Simulation summary

## tungsten disulfide, sheet, biaxial in-plane strain ε = +1.5%
PBE results
EA: 4.00 eV

## CuBiOTe in P4/nmm, +1% biaxial strain in the (001) plane
PET-OMat-S (machine-learned potential) results
strain energy E_s: 1.529 meV per atom
⟨σ_∥⟩ (tension positive): 1.218 GPa

## Ni₃PtCo₂Fe₂ in P4mm, #99, uniaxial [001] strain of -2%
PBE results
average volume per atom: 11.7 Å3/atom

## rutile iron(II) fluoride in P4₂/mnm, #136, using the MnF₂ cell parameters
r2SCAN results
total magnetic moment per atom: 0.00 μB per atom
expt.: FeF2 (amorphous): saturation moment per atom = 1.3 μB (film, approximate; saturated at high field, below 21 K, magnetization)

## t-selenium, uniaxial [0001] strain of -2%
PBE+D3(BJ) results
unit-cell edge length a: 4.089 angstrom
lattice parameter c: 5.031 angstrom
mass density: 5.399 g/cm³
mean NN distance: 2.436 angstrom
shortest Se–X distance (X in the first shell): 2.436 angstrom
d_max from Se to its first coordination shell: 2.436 angstrom
expt.: unstrained Se (hexagonal, P3121): a = 4.366, c = 4.959 Å (298 K); unstrained Se (hexagonal-rhombohedral (grey, metallic), P3121): density = 4.82 g/cm³

## AlGa₄InP₆ in Cm, #8
PBEsol results
mass density: 4.001 g/cm³
mean NN distance: 2.366 angstrom
unit-cell edge length a: 20.23 angstrom
length of lattice vector b: 3.886 angstrom
lattice parameter c: 6.404 angstrom
cell angle beta (conventional cell): 90.00 °

## wurtzite beryllium oxide in P6₃mc, #186
GW (G0W0@PBE) results
calculated band gap E_g: 10.38 eV
expt.: band gap = 10.6 eV (wurtzite)

## SnZnO2 in P21/m
PBE+D3(BJ) results
conduction-band effective mass: 0.40 mₑ

## ordered W₀.₅Mo₀.₅Co₃ in P6̄m2, #187, under 20 GPa
EAM (force field) results
average volume per atom: 11.1 Å3/atom

## Na2Mn2O3 in P43212
PBE+U results
average volume per atom: 14.2 Å3/atom
expt.: volume = 13.95 Å³/atom (293 K, diffraction)

## CsCl-type cobalt aluminide, using the CoFe cell parameters
PBE results
mean NN distance: 2.461 angstrom
average Al-site bond length (8 nearest neighbors): 2.461 angstrom

## indium in P6/mmm, #191
PBE results
DOS within ~0.2 eV of E_F: 0.589 states/eV per atom
mean carrier speed at the Fermi energy: 12.80 10⁵ m/s

## Co₅RuTaTi in Pmm2, #25
PBEsol results
ΔH_f: -0.26 eV/atom

## AlW in P6̄m2, #187, using the TiAl cell parameters
PBE results
mean NN distance: 2.855 angstrom
average W-site bond length (12 nearest neighbors): 2.867 angstrom

## Sn₂AuCu₂Pd in I4mm, #107
PBEsol results
mass density: 10.88 g/cm³
mean NN distance: 2.649 angstrom
unit-cell edge length a: 3.940 angstrom
lattice parameter c: 13.14 angstrom
average Pd-site bond length (9 nearest neighbors): 2.702 angstrom

## MgCd2SSe2 in Imm2, -3.6% biaxial strain in the (001) plane
LDA results
average volume per atom: 25.2 Å3/atom

## β-tin in I4₁/amd, #141, under biaxial strain of -1.5% in the (001) plane
PBE+SOC results
calculated band gap E_g: 0.00 eV
expt.: unstrained Sn (I41/amd): band gap = 0 eV (a metal, no gap)

## ordered Na₀.₅Li₀.₅S in P3m1, #156, under biaxial strain of -1.5% in the (0001) plane
HSE06@PBE results
calculated band gap E_g: 2.14 eV

## AlIn₂YO₆ in R3, #146, uniaxial [0001] strain of +0.8%
SCAN results
reciprocal of the direction-averaged inverse hole effective mass: 2.297 mₑ
strain energy E_s: 0.369 meV per atom
uniaxial stress (tension positive): 1.520 GPa

## Al₂Co₉Y in I4₁/amd, #141
PBE results
total magnetic moment per atom: 0.88 μB per atom

## ilmenite-type magnesium titanate
LDA+U results
remark: doubtful: it includes the strain energy of another functional's geometry
total-energy difference E − E_I4/mcm: -249.8 meV per atom

## ZnSiAs2 in R3m
PBE results
mass density: 4.480 g/cm³
mean NN distance: 2.384 angstrom
unit-cell edge length a: 4.004 angstrom
lattice parameter c: 19.49 angstrom
average As-site bond length (4 nearest neighbors): 2.451 angstrom
expt.: ZnSiAs2 (chalcopyrite, I-42d): density = 4.69 g/cm³ (pycnometric)

## W₂InCuO₈ in C2/c, #15, under biaxial strain of -1% in the (001) plane
PBEsol results
strain energy E_s: 1.638 meV per atom
⟨σ_∥⟩ (tension positive): -2.015 GPa

## pyrochlore AgTaO₃ in Fd3̄m, #227
MACE-MPA-0 (machine-learned potential) results
average volume per atom: 14.6 Å3/atom
expt.: AgTaO3 (R3c): volume = 12.10 Å³/atom (diffraction)

## Zr2GeSiO8 in I-4
PBEsol results
ΔH_f: -2.95 eV/atom

## AgCu2Sn in P-6m2
PBEsol results
DOS within ~0.2 eV of E_F: 0.409 states/eV per atom
mean carrier speed at the Fermi energy: 9.547 10⁵ m/s

## ScPb2TaO6 in P4/mmm, started as P4/mmm
SCAN results
calculated band gap E_g: 2.47 eV

## SnMg₂Se₆O, sheet
HSE06 results
remark: doubtful
ionization potential: 6.76 eV

## CdPbS2 in P4/mmm, at 6 GPa
LDA results
remark: without LO-TO splitting
ω_max(Γ): 255 cm⁻¹

## NiRuCo₂ in Cmmm, #65
PBE results
total magnetic moment per atom: 0.85 μB per atom

## calcite-type AlBO3 in R-3c, +3% biaxial strain in the (0001) plane
HSE06@PBE results
calculated min. direct gap: 7.767 eV

## platinum disulfide, sheet, using the PtSe₂ cell parameters
PBE results
ionization potential: 6.24 eV